First-principles data

| crystal | space group | case | functional | remark | top zone-centre optical mode [1/cm] | measured |
|---|---|---|---|---|---|---|
| S2 Se1 Sn3 | Immm, #71 | - | DFT (PBEsol) | without LO-TO splitting | 195 | - |
| SnZnTe2 | R-3m | - | DFT (PBEsol) | without LO-TO splitting | 145 | - |
| CuZnAlP2 (copper zinc aluminum phosphide) | Pmmm, #47 | - | PBE+D3(BJ) | without LO-TO splitting | 340 | - |
| C1 Si1 | P-6m2, #187 | (0001)-plane biaxial strain: +3.6% | rev-vdW-DF2 | without LO-TO splitting | 868 | unstrained C1 Si1 (3-layer polytype, F-43m): highest zone-centre phonon 795 cm⁻¹ (Raman) |
| La2Ti2O5Se | P4/mmm | - | MACE-MPA-0 (machine-learned potential) | without LO-TO splitting | 602 | - |
| Mo4 Se5 Te3 | Pm, #6 | - | PBE+D3(BJ) | without LO-TO splitting | 331 | - |
| Al5 P4 Sb1 | Imm2, #44 | - | GFN1-xTB (tight binding) | without LO-TO splitting | 431 | - |
| Al1 Ga1 P1 Sb1 | P3m1, #156 | - | SevenNet-0 (machine-learned potential) | without LO-TO splitting | 354 | - |